With r2SCAN+rVV10 shifted to the HSE06 gap, we obtain for Rb2TlCaBr5 (P4/mmm) a refractive index at 589 nm (across c) of 1.76 and a refractive index at 589 nm (along c) of 1.80.

With r2SCAN+rVV10, we obtain for TaNbCSe2 (P3m1) a mean Bader charge (Ta) of 1.81 e, a mean Bader charge (Nb) of 1.64 e, a mean Bader charge (C) of -1.97 e and a mean Bader charge (Se) of -0.74 e.

With r2SCAN+U, we obtain for K2MnP2O7 (P21/c) an electron mass (at 4° from the normal to the ab plane) of 0.51 m_e, an electron mass (along b) of 0.52 m_e and an electron mass (at 4° from a) of 0.53 m_e.

With HSE, we obtain for aluminum selenide (Al2Se3) (Cc) a calculated band gap of 2.90 eV. When it is measured, the band gap is 3.1 eV.

With r²SCAN, we obtain for KSnIO6 (P312) an electron effective mass of 0.60 electron masses.

Calculations on NaTl2PaSe4 (P2/m) with r2SCAN+rVV10 yield a mean Bader basin volume (Na) of 9.3 Å³, a mean Bader basin volume (Tl) of 30.9 Å³, a mean Bader basin volume (Pa) of 20.4 Å³ and a mean Bader basin volume (Se) of 34.6 Å³.

Calculations on Ti2NiSb (P21/m) with r²SCAN yield a permittivity at 633 nm (ε1) of 4.9 and a permittivity at 633 nm (ε2) of 21.

With r²SCAN, we obtain for CrMn2Rh (P4/mmm) a unscreened plasma energy of free electrons of 3.85 eV, a least unscreened plasma energy over polarisations of 3.38 eV, a lowest plasmon of 10.61 eV, a sunlight absorbed by an opaque piece of 46 %, a daylight through a 10 nm film of 26 % and a width of hyperbolic range of 0.00 eV.

With r²SCAN, we obtain for TiNbGe (P-62m) a width of hyperbolic range of 0.00 eV and a mean interband ε2 from 800 to 2500 nm of 39.

With r²SCAN, we obtain for ScZr2Zn6 (P6/mmm) (remark: metallic, and in good metals electrons carry most of the heat) a bulk over shear modulus of 1.50, a longitudinal sound speed of 5.43 km/s, a transverse sound speed of 3.22 km/s, a mean sound speed of 3.57 km/s, a Debye temperature of 413 K and a minimum lattice thermal conductivity of 1.0 W/(m K).

With r²SCAN, we obtain for LaHf5 (P-62m) a reflectance (450 nm) of 58 %, a reflectance (550 nm) of 58 %, a reflectance (633 nm) of 59 % and a reflectance (650 nm) of 59 %.

Calculations on MgZr2Zn (P4mm) with r²SCAN yield a quadrupole coupling size (Zn) of 2.11 MHz and a highest NQR line (Zn) of 0.632 MHz.

With r²SCAN, we obtain for Fe2Pt3Cu2 (Cmmm) a formation energy of -0.20 eV per atom.

With r²SCAN, we obtain for Y2Ru3Si (P63/mmc) a states at the Fermi level of 0.62 per eV per atom.

With r²SCAN, we obtain for La2Ga2Al (P4/mbm) a field gradient Vzz (La) of 5.83 ×10²¹ V/m², a field gradient's asymmetry (La) of 0.57, a quadrupole coupling size (La) of 29.0 MHz, a highest NQR line (La) of 6.00 MHz, a field gradient Vzz (Ga) of -7.00 ×10²¹ V/m² and a field gradient's asymmetry (Ga) of 0.67.

With r²SCAN, we obtain for CrU2Se6 (P21/c) a magnetisation of 0.33 T and a spin polarisation at Fermi level of 88 %.